compound & space group & expt. & functional & remark & result \\
\hline
CoGeAs & Pmn2_1 & - & r²SCAN & - & calculated band gap 0.00 eV \\
Cs3AcI6 & P21/c & - & PBE & - & net moment 0.00 μB per atom \\
KPt5Si3 & Cmcm & - & r²SCAN & - & net moment 0.00 μB per atom \\
TiW3O8 & P1 & - & r²SCAN & - & calculated band gap 0.00 eV \\
CaTaF7 & Imma & - & r²SCAN & - & density 3.41 g/cm³; cohesive energy 5.51 eV/atom \\
NaFeF4 & R-3 & - & r2SCAN+U & the magnetic order is undecided & net moment 0.00 μB per atom \\
PbCeBr6 & P-31c & - & HSE06 & - & calculated band gap 1.78 eV \\
ScMn6Sn6 & P6/mmm & ordered moment = 2.19 μB (for Mn, 2 K, neutron diffraction) & PBE & - & largest atomic moment 2.33 μB; magnetisation 0.66 T; size of the spin polarisation at Fermi level 47 %; lead of parallel spins over the best other order 0.0 meV per magnetic atom \\